Computed values

tetragonal MgPt5Pd2 (I4/mmm) by MACE-MPA-0 (machine-learned potential) => energy of formation -0.31 eV/atom
trigonal Ga6N3PAs2 (P3m1) by SG4 (remark: doubtful: it includes the strain energy of another functional's geometry) => energy of formation -0.11 eV/atom
orthorhombic AgInTeS (I2_12_12_1) by LDA (remark: doubtful: it includes the strain energy of another functional's geometry) => energy of formation -0.29 eV/atom
orthorhombic Co3Ru3Al5Ge (Cmm2) by rSCAN (remark: doubtful: it includes the strain energy of another functional's geometry) => energy of formation -0.57 eV/atom
tetragonal NbRu2Ag (P4/mmm) by optB88-vdW (remark: doubtful: it includes the strain energy of another functional's geometry) => energy of formation 0.11 eV/atom
monoclinic CdSO4 (C2/c) by WC (remark: doubtful: it includes the strain energy of another functional's geometry) => energy of formation -1.35 eV/atom; vs lab value: CdSO4 (Pmn21): formation enthalpy -933.4 kJ/mol, or -1.612 eV/atom (single crystal, 298 K)
orthorhombic HfNbW2Si2 (Amm2) by r2SCAN => energy of formation -0.12 eV/atom
tetragonal NbMnGa (I4mm) by WC (remark: doubtful: it includes the strain energy of another functional's geometry) => energy of formation -0.14 eV/atom
hexagonal Hf6CuGa2 (P-62m) by AM05 => energy of formation -0.31 eV/atom
AgAsF4 (P4/mmm) by PET-MAD-S 1.6+D3(BJ) (machine-learned potential) => energy of formation -1.64 eV/atom
cubic SrCaFeSnO6 (F-43m) by AM05 (remark: doubtful: it includes the strain energy of another functional's geometry) => energy of formation -2.12 eV/atom
cubic ZrCu3S4 (P-43m) by PBEsol => energy of formation -0.59 eV/atom
CsCl-type ZnO by HSE06 (remark: doubtful: it includes the strain energy of another functional's geometry) => energy of formation -0.75 eV/atom; vs lab value: ZnO (P63mc): formation enthalpy -85 kcal/mol (298 K)
tetragonal BaCa2GaO4F (I4/mcm) by r2SCAN => energy of formation -3.12 eV/atom
trigonal Hf3S3Se2Te (P3m1) by r²SCAN+D3(BJ) => energy of formation -1.61 eV/atom
cubic Cu3AsSe4 (P-43m) by vdW-DF-C09 => energy of formation 0.02 eV/atom; vs lab value: Cu3AsSe4 (I-42m): formation enthalpy -146.3 kJ/mol (powder, 298 K, EMF)